DFT results

With vdW-DF3-opt1, we obtain for 3R delafossite YCuO₂ a calculated band gap of 2.72 eV. Experiment gives YCuO2 (phase not stated) an optical gap of 3.5 eV.
Calculations on AlN (space group P42/mnm) (-1.5% uniaxial strain along [110]) with PBEsol+D3(BJ) yield a calculated band gap of 3.97 eV. Experimentally, unstrained AlN (wurtzite, P63mc) has a band gap of 6.2 eV (298 K).
Calculations on K₂YBiSe₂S₂ (space group P2/m) with DD-PBE0 yield a calculated band gap of 2.94 eV.
Calculations on CuAu-ordered copper aluminum sulfide (at 9 GPa) with HSE06 yield a calculated band gap of 2.90 eV. As measured, CuAlS2 (chalcopyrite, I-42d) at ambient pressure has a band gap of 3.49 eV (direct).
Calculations on diamond (carbon) (+3% biaxial strain in the (110) plane, other dimensions held) with TASK yield a calculated band gap of 3.99 eV. In the lab, C (diamond, Fd-3m) shows a band gap of 5.47 eV (undoped).
With optB88-vdW, we obtain for YInO₃ (yttrium indium oxide) (space group Pnma) a calculated band gap of 2.86 eV. As measured, YInO3 (P63cm) has a band gap of 3.8 eV (powder, diffuse reflectance edge).
Calculations on YNbO4 (space group Cmmm) with r²SCAN0 yield a calculated band gap of 4.95 eV. When YNbO4 (C2/c) is measured, the optical gap is 4.3 eV (luminescence excitation spectrum).
With HSE06+D3, we obtain for 2H-WS2 (space group P63/mmc) (+2.25% shear strain between [11-20] and [0001]) a calculated band gap of 1.67 eV. In the lab, unstrained WS2 (P63/mmc) shows a band gap of 1.32 eV (indirect, bulk).
With rMS-RPBEl, we obtain for Ca4Ir2InGaN2 (space group I4/mmm) a calculated band gap of 0.00 eV.
With r²SCAN+SOC, we obtain for TiSSe (space group Pmn2₁) a calculated band gap of 0.00 eV.
With RS-DDH, we obtain for Mg₃PCl₃ (space group Pm) a calculated band gap of 4.00 eV.
With BLYP, we obtain for BaFeRhP2 (space group I-4m2) a calculated band gap of 0.00 eV.
With OFR2, we obtain for tungsten silicide (WSi) (space group P4/nmm) (-1% uniaxial strain along [100]) a calculated band gap of 0.00 eV.
With DD-RSH-CAM, we obtain for MgZn₅S₃Se₃ (space group P3m1) (+1.2% biaxial strain in the (0001) plane) a calculated band gap of 3.40 eV.
Calculations on Hf4PdPt3Ge4 (space group P-43m) with HSE06 yield a calculated band gap of 1.19 eV.
With LDA, we obtain for ZrCr5Ga2 (space group P-4m2) a calculated band gap of 0.00 eV.
With B1WC, we obtain for Ga₅AlP₄Sb₂ (space group Pmm2) (-0.75% biaxial strain in the (001) plane) a calculated band gap of 1.07 eV.
With HSE06, we obtain for rhombohedral potassium niobium oxide (space group R3m) (+2% biaxial strain in the (0001) plane, other dimensions held) a calculated band gap of 3.79 eV.
Calculations on indium bismuth oxide (InBiO₄) (space group Cmmm) with HSE06 yield a calculated band gap of 0.92 eV.
Calculations on intermetallic Sr₂PtCu₃ (space group R-3m) with r2SCAN yield a calculated band gap of 0.00 eV.
With HSE06, we obtain for HfTiTa6Si4 (space group Amm2) a calculated band gap of 0.00 eV.
With PBEsol, we obtain for Al₆P₂AsSb₃ (space group P3m1) (-3% biaxial strain in the (11-20) plane) a calculated band gap of 0.00 eV.
With ωB97X, we obtain for CoIr₃Sb₄Te₄ (space group R3) a calculated band gap of 5.12 eV.
Calculations on Rb₂LiSbCl₆ (space group Fm-3m) (on the lattice of Rb2LiAlCl6) with r2SCAN yield a calculated band gap of 3.16 eV.